Relaxed structures from a DFT study of vanadium (V, which isn't a vacancy) on Al's site in Y3Al5O12 (Ia-3d)

They can include metastable forms and reference structures, such as a clean host or a free molecule. Learned potentials proposed many of the starting structures, and made any amorphous part.

A periodic cell (Al19O48VY12, net moment 2 μB), relaxed in HSE06 with forces of up to 0.11 eV/Å left:
80
Lattice="6.0052 6.0052 -6.0052 6.0052 6.0052 6.0052 6.0052 -6.0052 -6.0052" pbc="T T T"
O 11.645 0.644 -10.16
Al 10.503 0.001 -8.979
O 13.228 2.406 -8.643
O 9.362 1.212 -8.391
Al 12.011 3.001 -7.512
O 8.41 3.376 -7.215
O 7.793 -0.377 -6.612
O 6.669 -4.136 -6.377
O 11.409 1.787 -6.382
O 12.614 4.211 -6.372
Al 9.007 -1.504 -6.007
Al 6.006 0 -6.007
Y 9 1.498 -6.012
Al 9.039 4.495 -6.003
Y 15.005 4.501 -6.012
O 6.626 1.774 -5.641
O 10.217 -0.364 -5.405
O 7.857 5.632 -5.353
O 13.793 6.37 -5.393
O 8.416 -2.632 -4.787
O 14.413 2.639 -4.795
O 9.629 3.352 -4.795
Y 6.016 -2.986 -4.506
Al 6.002 2.966 -4.498
Y 12.01 2.997 -4.505
O 6.372 -0.603 -4.212
O 12.376 0.615 -4.228
O 11.636 5.403 -4.221
O 8.646 1.211 -3.605
O 15.387 4.797 -3.601
O 9.376 7.222 -3.602
O 4.795 2.38 -3.353
O 7.214 3.6 -3.379
O 13.224 8.406 -3.37
Al 3.004 -3.002 -3.005
Y 4.505 0.003 -2.996
Al 7.51 -0.001 -3.001
Y 10.507 -0.009 -3.027
Al 3.004 3.003 -3.004
Al 9.009 3.003 -3.004
Y 7.513 6.014 -2.982
Al 10.509 6.006 -3.007
Y 13.51 6.003 -3.012
O 13.224 3.627 -2.654
O 4.795 -2.401 -2.64
O 10.805 2.405 -2.629
O 8.642 -1.216 -2.407
O 2.63 1.209 -2.407
O 9.373 4.795 -2.403
O 6.381 0.603 -1.788
O 5.642 5.391 -1.78
O 11.645 6.61 -1.796
Y 6.009 3.009 -1.501
Al 12.016 3.04 -1.51
Y 12.003 8.991 -1.505
O 8.389 2.652 -1.213
O 3.606 3.367 -1.213
O 9.603 8.638 -1.221
O 10.161 0.373 -0.656
O 4.226 -0.365 -0.616
O 7.801 6.371 -0.603
O 11.392 4.232 -0.368
V 0.001 0 -0.002
Al 6.006 0 -0.002
Y 3.013 1.504 0.004
Al 8.979 1.511 -0.006
Y 9.018 4.507 0.003
Al 6.007 6.005 -0.001
Al 9.011 7.51 -0.001
O 5.405 1.795 0.363
O 6.61 4.219 0.373
O 11.35 10.141 0.368
O 10.225 6.382 0.604
O 9.609 2.63 1.206
Al 6.007 3.004 1.502
O 8.656 4.794 2.382
O 4.79 3.6 2.634
Al 3.004 3.003 3.001
Al 7.516 6.005 2.97
O 6.374 5.361 4.151

A periodic cell (Al19O48VY12, charge -1, net moment 3 μB), relaxed in HSE06:
80
Lattice="6.0052 6.0052 -6.0052 6.0052 6.0052 6.0052 6.0052 -6.0052 -6.0052" pbc="T T T"
O 11.635 0.725 -10.074
Al 10.504 0.015 -8.957
O 13.237 2.42 -8.64
O 9.343 1.211 -8.371
Al 12.014 3.004 -7.519
O 8.428 3.381 -7.208
O 7.79 -0.39 -6.609
O 6.732 -4.068 -6.384
O 11.411 1.784 -6.397
O 12.608 4.21 -6.371
Al 9.01 -1.512 -6.004
Al 6.006 0 -6.007
Y 8.997 1.495 -6.006
Al 9.062 4.497 -5.992
Y 15.03 4.512 -6.017
O 6.643 1.767 -5.642
O 10.217 -0.364 -5.411
O 13.778 6.371 -5.371
O 7.944 5.628 -5.282
O 8.427 -2.631 -4.782
O 14.415 2.642 -4.792
O 9.648 3.336 -4.797
Y 6.016 -3.018 -4.514
Al 5.992 2.95 -4.499
Y 12.012 2.992 -4.511
O 6.371 -0.595 -4.212
O 12.377 0.637 -4.24
O 11.621 5.404 -4.224
O 8.648 1.216 -3.605
O 15.393 4.804 -3.586
O 9.38 7.231 -3.588
O 7.208 3.584 -3.382
O 13.227 8.408 -3.366
O 4.796 2.364 -3.338
Al 3.004 -3.002 -3.004
Y 4.511 0 -2.992
Al 7.519 -0.002 -3.005
Y 10.517 -0.009 -2.988
Al 3.004 3.003 -3.004
Al 9.01 3.003 -3.004
Y 7.504 6.014 -3.021
Al 10.499 6.008 -3.004
Y 13.505 6.006 -3.016
O 13.222 3.642 -2.67
O 4.792 -2.403 -2.643
O 10.811 2.421 -2.626
O 8.639 -1.226 -2.421
O 2.625 1.202 -2.423
O 9.371 4.79 -2.404
O 6.397 0.601 -1.785
O 5.642 5.37 -1.768
O 11.646 6.601 -1.796
Y 6.006 3.014 -1.496
Al 12.027 3.055 -1.51
Y 12.002 9.024 -1.497
O 8.37 2.669 -1.212
O 3.604 3.365 -1.217
O 9.591 8.638 -1.227
O 10.075 0.377 -0.726
O 4.241 -0.366 -0.638
O 7.801 6.37 -0.598
O 11.375 4.239 -0.367
V 0.001 0 -0.002
Al 6.006 0 -0.002
Y 2.988 1.493 0.009
Al 8.957 1.508 -0.017
Y 9.021 4.511 -0.003
Al 6.007 6.006 -0.001
Al 9.009 7.518 -0.004
O 5.41 1.796 0.362
O 6.608 4.222 0.389
O 11.287 10.073 0.376
O 10.228 6.396 0.601
O 9.591 2.624 1.199
Al 6.004 3.002 1.51
O 8.675 4.795 2.362
O 4.781 3.586 2.63
Al 7.515 5.99 2.948
Al 3.004 3.003 3.001
O 6.384 5.281 4.066

A periodic cell (Al19O48VY12, charge -2, net moment 2 μB), relaxed in HSE06 with forces of up to 0.17 eV/Å left:
80
Lattice="6.0052 6.0052 -6.0052 6.0052 6.0052 6.0052 6.0052 -6.0052 -6.0052" pbc="T T T"
O 11.63 0.723 -10.078
Al 10.502 0.015 -8.954
Al 8.998 3.011 -8.996
O 13.224 2.399 -8.649
O 9.346 1.216 -8.373
Al 12.014 3.001 -7.52
O 8.454 3.38 -7.205
O 7.786 -0.392 -6.609
O 6.73 -4.073 -6.39
O 11.411 1.781 -6.399
O 12.59 4.206 -6.377
Y 15.12 4.52 -6.097
Al 9.007 -1.512 -6.006
Al 12.001 -0.004 -5.997
Y 8.988 1.492 -5.995
Al 9.064 4.495 -5.992
Al 12.02 5.994 -6.01
O 6.641 1.76 -5.633
O 10.214 -0.371 -5.428
O 13.771 6.378 -5.372
O 7.939 5.621 -5.284
O 8.405 -2.639 -4.794
O 14.426 2.642 -4.793
O 9.647 3.338 -4.792
Y 6.006 -3.024 -4.522
Al 6.015 2.928 -4.475
Y 12.024 2.983 -4.507
O 6.36 -0.59 -4.221
O 12.387 0.636 -4.248
O 11.618 5.405 -4.227
O 8.648 1.214 -3.595
O 15.393 4.807 -3.56
O 9.372 7.219 -3.61
O 7.224 3.576 -3.364
O 13.225 8.418 -3.366
O 4.808 2.353 -3.322
Y 4.512 0 -2.993
Al 7.513 0.002 -3.019
Al 9.024 2.992 -2.996
Al 15.022 3.017 -3.014
Y 7.499 6.005 -3.026
Al 10.497 6.007 -3.006
Y 13.506 6.016 -3.024
Y 10.529 -0.088 -2.9
O 13.227 3.64 -2.666
O 4.798 -2.401 -2.648
O 10.813 2.446 -2.625
O 8.578 -1.251 -2.44
O 2.644 1.218 -2.43
O 9.366 4.795 -2.401
O 6.396 0.6 -1.79
O 5.647 5.369 -1.771
O 11.641 6.584 -1.801
Y 6.007 3.018 -1.493
Al 12.026 3.057 -1.511
Y 11.922 9.113 -1.488
O 9.573 8.579 -1.254
O 8.359 2.682 -1.2
O 3.606 3.36 -1.211
O 10.085 0.468 -0.704
O 4.238 -0.362 -0.64
O 7.793 6.361 -0.594
O 11.374 4.237 -0.363
Y 2.982 1.488 0
Al 8.935 1.531 0.007
Y 9.024 4.516 -0.002
Al 12.007 6.015 -0.013
Al 8.996 7.513 -0.001
O 5.415 1.787 0.351
O 6.609 4.217 0.389
O 11.31 10.083 0.468
O 10.223 6.397 0.6
O 9.582 2.642 1.216
Al 6.008 2.989 1.505
O 8.689 4.806 2.351
O 4.754 3.568 2.57
Al 7.539 6.015 2.926
Al 2.994 2.993 2.99
O 6.477 5.304 4.076
V 5.998 5.996 5.994

A periodic cell (Al19O48VY12, charge +2), relaxed in DD-RSH-CAM:
80
Lattice="6.0052 6.0052 -6.0052 6.0052 6.0052 6.0052 6.0052 -6.0052 -6.0052" pbc="T T T"
O 11.652 0.522 -10.271
Al 10.49 -0.027 -8.991
O 13.214 2.399 -8.649
O 9.383 1.208 -8.433
Al 12.006 2.991 -7.501
O 8.396 3.368 -7.227
O 7.796 -0.351 -6.601
O 6.53 -4.263 -6.366
O 11.418 1.79 -6.358
O 12.605 4.207 -6.37
Al 8.998 -1.494 -6.013
Al 6.006 0.001 -6.007
Y 9.008 1.504 -6.017
Al 9.027 4.483 -6.034
Y 14.922 4.475 -6.018
O 6.58 1.802 -5.648
O 7.748 5.646 -5.484
O 10.214 -0.363 -5.413
O 13.813 6.365 -5.434
O 8.405 -2.641 -4.805
O 14.416 2.632 -4.801
O 9.587 3.376 -4.8
Y 6.018 -2.91 -4.477
Al 6.034 2.985 -4.485
Y 12.001 3.001 -4.503
O 6.37 -0.593 -4.209
O 12.372 0.573 -4.206
O 11.66 5.412 -4.217
O 8.639 1.206 -3.603
O 15.38 4.785 -3.617
O 9.37 7.208 -3.609
O 4.8 2.426 -3.378
O 7.227 3.616 -3.37
O 13.218 8.41 -3.375
Y 10.482 -0.011 -3.096
Al 3.004 -3.003 -3.004
Y 4.503 0.01 -3.003
Al 7.501 0.006 -2.993
Al 3.004 3.003 -3.005
Al 9.009 3.003 -3.004
Al 10.517 6 -3.016
Y 13.515 5.995 -3.006
Y 7.538 6.017 -2.912
O 4.801 -2.404 -2.634
O 10.792 2.39 -2.639
O 13.219 3.58 -2.631
O 8.648 -1.202 -2.4
O 2.638 1.22 -2.392
O 9.38 4.8 -2.406
O 6.358 0.594 -1.791
O 5.647 5.433 -1.802
O 11.648 6.599 -1.8
Y 6.016 3.004 -1.506
Al 11.985 3.02 -1.523
Y 12.001 8.917 -1.533
O 8.432 2.629 -1.208
O 3.602 3.374 -1.208
O 9.612 8.647 -1.204
O 4.206 -0.36 -0.575
O 7.805 6.369 -0.595
O 10.27 0.359 -0.525
O 11.439 4.205 -0.362
V 0.001 0 0
Al 6.006 0.001 -0.001
Y 3.096 1.531 0.009
Al 8.992 1.522 0.025
Y 9.011 4.502 0.009
Al 6.007 6.006 -0.001
Al 9.021 7.5 0.004
O 6.6 4.216 0.35
O 5.413 1.799 0.362
O 11.489 10.269 0.358
O 10.222 6.357 0.592
O 9.622 2.637 1.218
Al 6.012 3.014 1.493
O 8.636 4.798 2.424
O 4.804 3.607 2.64
Al 3.004 3.003 3.001
Al 7.528 6.032 2.983
O 6.366 5.483 4.262

A periodic cell (Al19O48VY12, charge +1, net moment 1 μB), relaxed in DD-RSH-CAM with forces of up to 0.17 eV/Å left:
80
Lattice="6.0052 6.0052 -6.0052 6.0052 6.0052 6.0052 6.0052 -6.0052 -6.0052" pbc="T T T"
O 11.641 0.569 -10.212
Al 10.493 -0.015 -8.985
O 13.22 2.408 -8.648
O 9.37 1.208 -8.42
Al 12.011 2.997 -7.506
O 8.412 3.365 -7.222
O 7.797 -0.362 -6.597
O 6.576 -4.202 -6.377
O 11.422 1.791 -6.369
O 12.606 4.21 -6.372
Al 9.004 -1.499 -6.008
Al 6.006 0 -6.007
Y 9.008 1.496 -6.012
Al 9.034 4.486 -6.023
Y 14.963 4.489 -6.015
O 6.594 1.79 -5.645
O 10.216 -0.365 -5.412
O 7.805 5.634 -5.441
O 13.803 6.367 -5.42
O 8.415 -2.64 -4.799
O 14.424 2.637 -4.8
O 9.599 3.363 -4.8
Y 6.016 -2.95 -4.491
Al 6.021 2.978 -4.488
Y 12.007 3.003 -4.51
O 6.372 -0.594 -4.211
O 12.374 0.587 -4.216
O 11.649 5.416 -4.217
O 8.644 1.207 -3.595
O 15.377 4.791 -3.601
O 9.37 7.213 -3.601
O 4.799 2.412 -3.364
O 7.221 3.599 -3.366
O 13.218 8.417 -3.371
Y 10.496 -0.008 -3.057
Al 3.004 -3.002 -3.004
Y 4.51 0.005 -3.004
Al 7.506 0.001 -2.998
Al 3.004 3.003 -3.004
Al 9.009 3.003 -3.004
Y 7.523 6.014 -2.952
Al 10.512 6.005 -3.011
Y 13.508 6.001 -3.005
O 4.8 -2.412 -2.638
O 10.798 2.406 -2.642
O 13.219 3.594 -2.645
O 8.649 -1.207 -2.408
O 2.642 1.215 -2.408
O 9.375 4.799 -2.414
O 6.369 0.59 -1.792
O 5.644 5.418 -1.792
O 11.646 6.6 -1.797
Y 6.011 3.003 -1.498
Al 11.997 3.028 -1.52
Y 12.003 8.956 -1.518
O 8.419 2.642 -1.209
O 3.594 3.369 -1.208
O 9.604 8.646 -1.21
O 4.215 -0.362 -0.589
O 10.214 0.372 -0.568
O 7.802 6.371 -0.597
O 11.424 4.215 -0.364
V 0.001 0 -0.002
Al 6.007 0 -0.002
Y 3.055 1.517 0.006
Al 8.984 1.519 0.014
Y 9.009 4.509 0.003
Al 6.007 6.006 -0.002
Al 9.015 7.505 -0.001
O 5.412 1.796 0.363
O 6.596 4.215 0.36
O 11.442 10.208 0.368
O 10.221 6.368 0.588
O 9.606 2.641 1.213
Al 6.007 3.008 1.497
O 8.649 4.798 2.411
O 4.799 3.598 2.639
Al 3.004 3.003 3.001
Al 7.525 6.021 2.976
O 6.377 5.436 4.203

A periodic cell (Al19O48VY12, net moment 2 μB), relaxed in DD-RSH-CAM with forces of up to 0.11 eV/Å left:
80
Lattice="6.0052 6.0052 -6.0052 6.0052 6.0052 6.0052 6.0052 -6.0052 -6.0052" pbc="T T T"
O 11.646 0.637 -10.151
Al 10.504 0.003 -8.975
O 13.225 2.422 -8.645
O 9.359 1.21 -8.404
Al 12.011 3.001 -7.511
O 8.427 3.373 -7.212
O 7.796 -0.374 -6.597
O 6.656 -4.13 -6.373
O 11.424 1.79 -6.379
O 12.598 4.208 -6.369
Al 9.008 -1.503 -6.007
Al 6.006 0 -6.007
Y 8.999 1.499 -6.011
Al 9.043 4.495 -6.002
Y 15 4.5 -6.014
O 6.611 1.776 -5.644
O 10.215 -0.361 -5.419
O 7.867 5.636 -5.366
O 13.792 6.368 -5.405
O 8.431 -2.634 -4.79
O 14.427 2.642 -4.798
O 9.616 3.35 -4.798
Y 6.016 -2.981 -4.504
Al 6 2.965 -4.499
Y 12.01 2.996 -4.505
O 6.369 -0.588 -4.209
O 12.374 0.602 -4.228
O 11.639 5.417 -4.218
O 8.649 1.208 -3.591
O 15.386 4.8 -3.585
O 9.374 7.22 -3.587
O 4.797 2.393 -3.351
O 7.21 3.583 -3.377
O 13.222 8.42 -3.367
Al 3.004 -3.003 -3.005
Y 4.505 0.003 -2.996
Al 7.51 0 -3.002
Y 10.507 -0.01 -3.028
Al 3.004 3.003 -3.004
Al 9.009 3.003 -3.004
Y 7.514 6.015 -2.981
Al 10.508 6.006 -3.007
Y 13.511 6.003 -3.013
O 13.222 3.613 -2.657
O 4.797 -2.415 -2.643
O 10.808 2.421 -2.631
O 8.644 -1.214 -2.422
O 2.632 1.206 -2.423
O 9.37 4.797 -2.417
O 6.379 0.588 -1.791
O 5.645 5.405 -1.781
O 11.648 6.594 -1.799
Y 6.01 3.01 -1.502
Al 12.018 3.041 -1.51
Y 12.003 8.986 -1.507
O 8.402 2.655 -1.211
O 3.591 3.365 -1.21
O 9.587 8.641 -1.219
O 4.226 -0.363 -0.603
O 10.151 0.369 -0.642
O 7.804 6.368 -0.589
O 11.407 4.23 -0.365
V 0.002 0 -0.002
Al 6.006 0 -0.002
Y 3.019 1.505 0.005
Al 8.975 1.509 -0.006
Y 9.018 4.507 0.002
Al 6.007 6.005 -0.001
Al 9.011 7.51 -0.001
O 5.42 1.798 0.36
O 6.595 4.216 0.371
O 11.362 10.136 0.364
O 10.222 6.38 0.589
O 9.591 2.632 1.203
Al 6.007 3.004 1.502
O 8.66 4.795 2.394
O 4.793 3.584 2.636
Al 3.004 3.003 3.001
Al 7.516 6.002 2.967
O 6.374 5.368 4.143

A periodic cell (Al19O48VY12, charge -1, net moment 3 μB), relaxed in DD-RSH-CAM:
80
Lattice="6.0052 6.0052 -6.0052 6.0052 6.0052 6.0052 6.0052 -6.0052 -6.0052" pbc="T T T"
O 11.64 0.718 -10.062
Al 10.506 0.02 -8.951
O 13.235 2.437 -8.641
O 9.34 1.21 -8.38
Al 12.014 3.004 -7.519
O 8.445 3.382 -7.204
O 7.792 -0.388 -6.595
O 6.724 -4.055 -6.38
O 11.425 1.786 -6.395
O 12.592 4.207 -6.368
Al 9.01 -1.511 -6.005
Al 6.006 0 -6.007
Y 8.994 1.495 -6.007
Al 9.068 4.499 -5.987
Y 15.028 4.508 -6.019
O 6.631 1.765 -5.645
O 10.214 -0.361 -5.427
O 13.776 6.368 -5.383
O 7.956 5.632 -5.289
O 8.444 -2.633 -4.784
O 14.428 2.644 -4.794
O 9.639 3.333 -4.798
Y 6.018 -3.016 -4.51
Al 5.987 2.944 -4.501
Y 12.011 2.989 -4.51
O 6.369 -0.58 -4.209
O 12.373 0.625 -4.242
O 11.623 5.419 -4.222
O 8.65 1.214 -3.591
O 15.395 4.808 -3.568
O 9.378 7.229 -3.57
O 7.204 3.567 -3.384
O 13.225 8.422 -3.364
O 4.797 2.373 -3.335
Al 3.004 -3.002 -3.004
Y 4.511 0.001 -2.99
Al 7.519 -0.002 -3.005
Y 10.513 -0.012 -2.991
Al 3.004 3.003 -3.004
Al 9.009 3.003 -3.004
Y 7.507 6.017 -3.018
Al 10.5 6.008 -3.004
Y 13.506 6.005 -3.019
O 13.222 3.633 -2.673
O 4.793 -2.416 -2.645
O 10.815 2.438 -2.624
O 8.64 -1.223 -2.438
O 2.624 1.198 -2.44
O 9.369 4.792 -2.418
O 6.395 0.587 -1.787
O 5.646 5.381 -1.767
O 11.649 6.585 -1.8
Y 6.008 3.018 -1.497
Al 12.031 3.062 -1.507
Y 12 9.022 -1.5
O 8.38 2.672 -1.211
O 3.59 3.362 -1.215
O 9.574 8.64 -1.225
O 10.062 0.373 -0.719
O 4.242 -0.363 -0.626
O 7.805 6.368 -0.582
O 11.387 4.241 -0.364
V 0.001 0 -0.002
Al 6.006 0 -0.002
Y 2.991 1.497 0.011
Al 8.95 1.506 -0.021
Y 9.024 4.511 -0.002
Al 6.007 6.005 -0.002
Al 9.009 7.518 -0.004
O 5.426 1.799 0.36
O 6.594 4.22 0.387
O 11.294 10.061 0.371
O 10.226 6.394 0.586
O 9.574 2.623 1.195
Al 6.005 3.002 1.51
O 8.678 4.795 2.371
O 4.783 3.569 2.632
Al 7.513 5.986 2.942
Al 3.004 3.003 3.001
O 6.379 5.288 4.053

A periodic cell (Al19O48VY12, charge -2, net moment 2 μB), relaxed in DD-RSH-CAM with forces of up to 0.14 eV/Å left:
80
Lattice="6.0052 6.0052 -6.0052 6.0052 6.0052 6.0052 6.0052 -6.0052 -6.0052" pbc="T T T"
O 11.634 0.718 -10.063
Al 8.999 3.011 -8.996
Al 10.505 0.019 -8.947
O 13.222 2.415 -8.65
O 9.343 1.215 -8.384
Al 12.012 3 -7.521
O 8.476 3.382 -7.201
O 7.787 -0.391 -6.594
O 6.725 -4.058 -6.387
O 11.426 1.782 -6.397
O 12.569 4.202 -6.375
Y 15.117 4.517 -6.1
Al 9.006 -1.514 -6.007
Al 12.001 -0.005 -5.998
Y 8.984 1.492 -5.995
Al 9.072 4.498 -5.989
Al 12.02 5.994 -6.011
O 6.628 1.758 -5.635
O 10.21 -0.369 -5.448
O 13.769 6.377 -5.385
O 7.954 5.625 -5.289
O 8.421 -2.641 -4.796
O 14.44 2.643 -4.795
O 9.636 3.334 -4.794
Y 6.01 -3.021 -4.517
Al 6.011 2.925 -4.478
Y 12.023 2.979 -4.508
O 6.356 -0.574 -4.217
O 12.385 0.622 -4.25
O 11.62 5.42 -4.226
O 8.648 1.213 -3.58
O 9.37 7.218 -3.593
O 15.395 4.81 -3.537
O 7.219 3.56 -3.366
O 13.223 8.433 -3.366
O 4.81 2.363 -3.321
Y 4.512 0.001 -2.99
Al 7.512 0.002 -3.019
Al 9.023 2.993 -2.996
Al 15.022 3.016 -3.014
Y 7.504 6.009 -3.023
Al 10.496 6.005 -3.007
Y 13.507 6.016 -3.028
Y 10.524 -0.091 -2.903
O 4.8 -2.414 -2.652
O 13.226 3.63 -2.671
O 10.816 2.469 -2.623
O 8.58 -1.249 -2.456
O 2.642 1.214 -2.447
O 9.363 4.797 -2.414
O 6.394 0.586 -1.794
O 5.652 5.38 -1.77
O 11.643 6.563 -1.805
Y 6.008 3.019 -1.494
Al 12.03 3.065 -1.509
Y 11.919 9.11 -1.492
O 9.557 8.581 -1.251
O 8.369 2.684 -1.198
O 3.593 3.356 -1.209
O 10.075 0.462 -0.697
O 4.239 -0.357 -0.629
O 7.796 6.357 -0.578
O 11.385 4.237 -0.358
Y 2.985 1.491 0.003
Al 8.931 1.527 0.003
Y 9.026 4.516 -0.001
Al 12.007 6.014 -0.013
Al 8.996 7.512 -0.001
O 5.432 1.791 0.348
O 6.594 4.213 0.387
O 11.317 10.073 0.461
O 10.22 6.396 0.586
O 9.565 2.641 1.211
Al 6.008 2.989 1.504
O 8.69 4.807 2.361
O 4.757 3.551 2.571
Al 7.535 6.01 2.923
Al 2.994 2.993 2.99
O 6.469 5.311 4.066
V 6.003 6.002 6
